At the HSE06 level, SnSi6C (Pm, No. 6) shows a volume of 18.5 Å³/atom.

At the r2SCAN level, BeMg2Zn2Te5 (R3m, No. 160) shows a volume of 29.4 Å³/atom.

According to r2SCAN+rVV10, In2MnZnF6 (Fm-3m) (-1% biaxial strain in the (110) plane) has a volume of 14.2 Å³/atom.

According to LDA, B2 TiRh (Pm-3m) has a volume of 14.2 Å³/atom. In experiments on TiRh (P4/mmm), the volume is 14.95 Å³/atom (diffraction).

According to BEEF-vdW, In2GeO (R-3m, No. 166) has a volume of 21.0 Å³/atom.

According to SOGGA, MgHg2WN4 (I-42m, No. 121) has a volume of 14.7 Å³/atom.

At the rSCAN level, CdZrIrNi (F-43m) shows a volume of 16.3 Å³/atom.

At the HSE06 level, CaPd2Ge2 (I4/mmm, No. 139) shows a volume of 18.8 Å³/atom.